First-principles data

SrLaAuGa (space group F-43m) / PBEsol / softest optical mode frequency at q = 0 (negative if unstable) 56.55 1/cm
LaNi₂ (space group Fd3̄m), lattice fixed to that of LaRh₂ / r2SCAN / calculated electronic band gap 0.0 eV; vs expt.: unstrained LaNi2 (phase not stated): band gap 0 eV (a metal, no gap)
ordered Sn₀.₅Ge₀.₅ (space group R3̄m), +2% biaxial (0001) strain at constant perpendicular cell length / HSE06 / calculated electronic band gap 0.0 eV
Ta6O (space group C2/m), at 15 GPa / r2SCAN / calculated electronic band gap 0.0 eV
BeS₂Se₂Zn₃ (space group R3m) / PET-OMAD-S (machine-learned potential) / ΔHf -0.8 eV atom⁻¹
GaB2NSb2 (space group P3m1) / HSE06 / density of states within about 0.2 eV of the Fermi energy 0.064 states/eV per atom
InIrZnZr (space group F4̄3m), under uniaxial strain of +2% in the [110] direction / PET-OMat-S (machine-learned potential) / strain energy Es 1.082 meV per atom / uniaxial tensile stress (negative in compression) 1.124 GPa
ordered Ta₂Ga₀.₅Al₀.₅C (space group P6̄m2) / HSE06 / calculated electronic band gap 0.0 eV
Hf2ZrNbN4 (space group Pmmm) / SevenNet-l3i5 (machine-learned potential) (remark: without LO-TO splitting) / highest optical phonon frequency at Γ 531 1/cm
ordered Mg₀.₄Zn₀.₆Se₀.₈Te₀.₂ (space group Imm2) / HSEsol+SOC / calculated minimum direct band gap 1.990 eV
Ag₃Br₄Cs (space group Pm3̄m) / PBEsol / bulk elastic modulus 31 GPa
N₆NbTi₂Zr₃ (space group P3̄m1) / PET-OMat-S (machine-learned potential) / elastic stiffness c44 161.9 GPa / Poisson's ratio from the Hill-averaged bulk and shear moduli 0.281 / longitudinal sound speed in the polycrystalline material 7.914 km s⁻¹ / aggregate shear-wave velocity VS 4.364 km s⁻¹ / θD from the mean sound velocity 648.8 K
cubic cadmium telluride, (110) in-plane biaxial strain of +2% / PET-OMAD-S+D3(BJ) (machine-learned potential) / strain energy Es 5.537 meV per atom / avg. in-plane stress (+ = tension) 1.340 GPa
Au₂ClCs₃HRb (space group Pm) / HISS / calculated electronic band gap 3.1 eV
calcium nitride fluoride (space group I4₁/amd) / LDA / cell volume per atom 14 Å³ per atom
tantalum diboride (space group R3̄m) / PBEsol / cell volume per atom 10 Å³ per atom; vs expt.: TaB2 (P6/mmm): volume 8.98 Å³/atom (diffraction)
Ge₅Se₅SnTe (space group P3m1), P = 1.5 GPa / LDA+SOC / cell volume per atom 22 Å³ per atom
Ge3Si7 (space group R3m), +0.75% biaxial strain in the (0001) plane / r²SCAN-L / cell volume per atom 21 Å³ per atom
ordered Nb₀.₅Ta₀.₅Mo₂ (space group Cmm2) / r2SCAN / cell volume per atom 16 Å³ per atom
CrLu₂O₆ (space group I4̄2m) / PBEsol / ε(0) 13
Ba₂BrClMgS₂ (space group I4mm) / WC / electron effective mass 0.79 m₀
ordered Ba₀.₂₅Ca₀.₇₅O (space group Cmmm), lattice fixed to that of BaSr₃O₄ / TM / calculated minimum direct band gap 2.912 eV
GaNiTi₂ (space group P4/mmm) / HSE06 (remark: without LO-TO splitting) / highest optical phonon frequency at Γ 230 1/cm
Pd₂Pt (space group Cmcm), under uniaxial strain of -4.5% in the [001] direction / r2SCAN / longest Pt–X distance (X = first-shell neighbor) 2.878 angstrom / strain averaged over the two transverse directions 2.255 %